crystal; space group; system; method; V/N [A^3/atom]; expt.
orthorhombic PbCsI₂Br; No. 47; relaxed from P21/m; revPBE+D3(BJ); 45.5; PbCsI2Br (P21/m): volume = 48.16 Å³/atom (295 K, diffraction)
monoclinic ordered Sn₀.₅Ge₀.₂₅Si₀.₂₅; No. 12; (100)-plane biaxial strain: +4.5%; DFT-LDA; 28.1; -